Q: What does GLLB-SC give for ordered Cd0.5Zn0.5Te in R3m?
A: The harmonic mean of the directional hole effective masses is 0.193 m_0.

Q: What does PET-OMAD-S (machine-learned potential) give for ScZn2Se3F in P-6m2?
A: The mean atomic volume is 17.1 Å3/atom.

Q: What does PBEsol give for tetragonal LaC2 (remark: without LO-TO splitting)?
A: The highest phonon wavenumber at q = 0 (without LO–TO splitting) is 1658 1/cm.

Task: estimate the PET-OMat-S (machine-learned potential) result for intermetallic Hf2NiCu in Amm2.
Answer: K0 136 GPa

Q: What does PBE+U give for GdNiAl3 in Pnma?
A: The magnetization M is 1.47 μB/atom.

Task: estimate the RPBE result for Zr2CN in P-3m1.
Answer: theoretical band gap Eg 0.00 eV

Measurements on unstrained SiO2 (P6222) find a volume of 13.23 Å³/atom (diffraction).
Q: What does PBEsol give for SiO2 in P6422 (-3.6% biaxial strain in the (11-20) plane)?
A: The mean atomic volume is 13.3 Å3/atom.

Task: estimate the PBE result for LuNi4Sn in F-43m (-0.5% biaxial strain in the (001) plane).
Answer: density of states within about 0.2 eV of the Fermi energy 0.849 states/eV per atom

Q: What does PBEsol give for the lanthanum copper aluminum oxide LaCu2AlO4 in C2/m (under an applied pressure of 2.5 GPa)?
A: The longest Al–X distance (X = first-shell neighbor) is 2.037 Å and the relative volume change is -2.070 %.

Task: estimate the LDA result for the yttrium tantalum oxide YTaO4 in I-4m2.
Answer: elastic stiffness constant C13 131.5 GPa, elastic stiffness constant C33 211.2 GPa, elastic stiffness constant C44 4.93 GPa and νH 0.422

Task: estimate the PBEsol result for Ni2InBi in Pmn21 (+3.6% uniaxial strain along [010], other dimensions held).
Answer: mean nearest-neighbor separation 2.602 Å, shortest Ni–neighbor distance in the first coordination shell 2.505 Å and longest Ni–X distance (X = first-shell neighbor) 2.927 Å

Experiment gives Fe0.5Ni0.5 (alloy, Fm-3m) a saturation moment per atom of 1.65 μB (magnetisation).
Q: What does PBEsol give for tetrataenite (NiFe)?
A: The magnetization M is 1.58 μB/atom.

Q: What does PBEsol give for Hf2SiGeO8 in P2/m?
A: The softest optical mode frequency at q = 0 (negative if unstable) is 95.24 1/cm, the ε∞ (isotropic average) is 4.492 and the direction-averaged n(0) is 2.119.

Task: estimate the LDA (VWN) result for Ti2Mo2Ge3Si5 in Amm2.
Answer: density of states within about 0.4 eV of the Fermi energy 0.463 states/eV per atom

Q: What does PBE give for the thulium chromium tin germanide Tm2Cr3SnGe4 in C2/c?
A: The formation energy per atom is -0.22 eV per atom.

Task: estimate the PBE result for Cs2PbSnI6 in P4/mmm.
Answer: formation energy per atom -1.10 eV per atom

Q: What does LDA give for ordered Sn0.25Si0.75 in Fmm2 (uniaxial [001] strain of +3%, laterally clamped)?
A: The softest optical mode frequency at q = 0 (negative if unstable) is 104.9 1/cm.

Q: What does PBE give for ordered Co2Ge0.5Si0.5 in P-6m2?
A: The density of states within about 0.2 eV of the Fermi energy is 1.008 states/eV per atom.

Task: estimate the PBE result for ordered In0.5Al0.5Sb in Cm ((100) plane strained biaxially by -1%).
Answer: density of states within about 0.2 eV of the Fermi energy 0.431 states/eV per atom, strain energy 1.815 meV per atom and average in-plane stress (σxx + σyy)/2 (tensile > 0) -0.901 GPa

Task: estimate the PBE result for B2NP in R3m ((0001) plane strained biaxially by -2%).
Answer: softest optical mode frequency at q = 0 (negative if unstable) 302.5 1/cm

Q: What does PET-OMat-S (machine-learned potential) give for intermetallic CoPt3Ni2Cu6 in Pmm2 ((100) plane strained biaxially by +1.2%)?
A: The strain energy is 3.152 meV per atom and the average in-plane stress (σxx + σyy)/2 (tensile > 0) is 3.339 GPa.

Q: What does PBE give for MgZnGe2O6 in R3?
A: The harmonic mean of the directional hole effective masses is 2.130 m_0.

Task: estimate the PBE+D3(BJ) result for AuScI4 in C2/m.
Answer: mean atomic volume 34.8 Å3/atom

Q: What does r2SCAN give for MgCdZn2Te4 in Cm (+0.75% biaxial strain in the (001) plane)?
A: The lattice constant a is 14.88 Å, the unit cell dimension b is 4.477 Å, the c-axis lattice parameter is 7.720 Å, the density is 5.104 g/cm³, the mean nearest-neighbor separation is 2.699 Å and the shortest Zn–neighbor distance in the first coordination shell is 2.650 Å.